DFT results

Formula  Space group  System  observed  Theory  Remark  Result
Ni2Ge3Si  Aem2, orthorhombic  P = 1.5 GPa  -  MACE-MPA-0 (machine-learned potential)  -  volume 14.6 A^3/atom
NbV5C2As2  Amm2  -  -  TM  doubtful: it includes the strain energy of another functional's geometry  formation enthalpy -0.61 eV per atom
DyOF  R-3m, rhombohedral  -  -  hybrid DFT (HSE06)  -  volume 13.3 A^3/atom
CdSiN2  I-42d, tetragonal  (001) biaxial strain, ε = -1.2%  -  DFT (r2SCAN)  -  volume 11.7 A^3/atom
ZrGa2-type TiAl2  -  -  -  PBEsol+DMFT  -  largest long-lived d-shell local moment in the paramagnetic state 0.110 μ_B; largest instantaneous d-shell magnetic moment 1.650 μ_B; quasiparticle mass enhancement 1.154
Sn5SSe5Te4  P3m1, trigonal  (0001) biaxial strain, ε = +2%  -  rev-vdW-DF2  -  volume 28.2 A^3/atom
V3Fe  Pm-3n, cubic  same cell size and shape as V3Rh  -  DFT (r2SCAN)  -  computed VBM–CBM gap 0.00 eV
Co3Ni  P-6m2, hexagonal  P = 4 GPa  -  DFT-PBEsol  -  density of electronic states g(E) within roughly 0.2 eV on either side of the Fermi level 0.964 states/eV per atom; ⟨v_F⟩ 3.021 10⁵ m/s; spin polarisation in the vicinity of the Fermi level -67.86 %; maximum local spin moment 1.588 μ_B; orbital moment m_orb of the most strongly magnetic element 0.065 μ_B
La4PtO8  Cmmm, orthorhombic  -  -  hybrid DFT (HSE06)  doubtful  hole eff. mass (directional harmonic avg.) 4.817 m0
Ag3P11  Cm, monoclinic  P = 3 GPa  Ag3P11 (Cm) at ambient pressure: volume = 20.31 Å³/atom (diffraction)  PET-OMAD-S (machine-learned potential)  -  volume 18.9 A^3/atom
In2Ga2PSb3  P4mm, tetragonal  -  -  AM05  doubtful: it includes the strain energy of another functional's geometry  formation enthalpy 0.10 eV per atom
ScTi2CrO6  R3, rhombohedral  -  -  hybrid DFT (HSE06)  doubtful  maximum local spin moment 2.787 μ_B